First-principles data

Crystal  Space group  System  Method  Remark  Result  lab value
GdMgTl  P-62m  -  r2SCAN  -  largest atomic moment 7.25 μB; magnetisation 0.35 T; size of the spin polarisation at Fermi level 29 %; lead of parallel spins over the best other order -26 meV per magnetic atom  -
ClCo2GaS3  Cm  -  r2SCAN  -  volume 20.8 Å³/atom  -
MoNiO4  C2/m  -  r²SCAN+U  the magnetic order is undecided  net magnetic moment 0.33 μB/atom  -
BaN5Ta2Y  P4/mmm  -  r2SCAN  -  shear modulus 96 GPa; Young's modulus 248 GPa  -
NaO2V  Pnma  -  r²SCAN+U  -  formation energy -2.20 eV/atom  -
BaSrBi  I4/mmm  -  r2SCAN  -  net magnetic moment 0.00 μB/atom  -
Al3GdPd2  P6/mmm  -  PBE  -  volume 18.0 Å³/atom  volume 17.60 Å³/atom (diffraction)
C2N2NaRh  Cm  -  r2SCAN  -  density 3.13 g/cm³; cohesive energy 5.37 eV/atom  -
Al4KMnO9Rb  C2/m  -  r²SCAN+U  -  formation energy -2.87 eV/atom  -
Li2TaNbO4  P-6m2  -  r2SCAN  -  volume 9.5 Å³/atom  -
Co2LaPt3  P6/mmm  -  PBE  -  largest atomic moment 1.51 μB; magnetisation 0.00 T; size of the spin polarisation at Fermi level 0.0 %; lead of parallel spins over the best other order -46 meV per magnetic atom  -
Fe3Pt  Pm-3n  no spin  PBE  -  formation energy 0.33 eV/atom  -
HgPt2S3  P-3m1  -  r2SCAN  -  theoretical band gap 0.00 eV  -
α-CdO4S  -  -  r2SCAN  -  volume 12.2 Å³/atom  volume 12.12 Å³/atom (diffraction)
RbClO4  Cmcm  -  rev-vdW-DF2  -  density 2.89 g/cm³  RbClO4 (Pnma): density 3.01 g/cm³
VN  P63/mmc  no spin  r2SCAN  -  volume 8.6 Å³/atom  VN (Fm-3m): volume 8.79 Å³/atom (diffraction)
F3RbV  P6_3/mmc  -  r²SCAN+rVV10  -  theoretical least direct gap 2.59 eV  -
Cl  Cmce  -  r²SCAN+rVV10  -  net magnetic moment 0.00 μB/atom  -
Ge3IrLi6O12  P1  -  r2SCAN  -  density 5.18 g/cm³; energy above competing phases 58 meV/atom; cohesive energy 4.65 eV/atom  -
cubic SrHfO3  Pm-3m  start: r²SCAN  G0W0 from r²SCAN  -  least direct gap by G0W0 from r2SCAN 6.37 eV; excess of the least direct gap over the band gap by G0W0 from r2SCAN 0.32 eV  SrHfO3 (Pnma): band gap 6.1 eV (film, spectroscopic ellipsometry)
Mn2OSe  P-4m2  transition: Néel  r²SCAN linear response  -  Curie-Weiss temperature by linear response -1464 K; magnon bandwidth by linear response 113 meV; magnon speed by linear response 40.8 km/s  -
Ba2O6TaTl  I4/m  -  r²SCANh  -  volume 14.8 Å³/atom  -
As7K3  R3m  -  r²SCAN+rVV10  -  net magnetic moment 0.00 μB/atom  -
Fe2O4Pb  P1  -  r²SCAN+U  -  formation energy -1.51 eV/atom  -